Calculated properties

According to WC, L21 Co2FeAl (keeping the Co2FeSi lattice) (remark: doubtful) has a DOS within ~0.2 eV of EF of 0.280 states/eV per atom and an electron spin polarization in an energy window around EF of 54.69 %.
According to PET-OMAD-S (machine-learned potential), Tl3Pb (P63/mmc) has an atomic volume of 29 Å³/atom.
At the DFT (LDA) level, arsenic(III) selenide (As2Se3) (C2/m) (+3% isotropic strain within the (100) plane) shows an atomic volume of 23 Å³/atom. Experimentally, unstrained As2Se3 (C2/m) has a volume of 23.13 Å³/atom (diffraction).
According to HSE06@PBE, HfSn3O8 (Pmmm) has a computed Eg (direct) of 2.491 eV.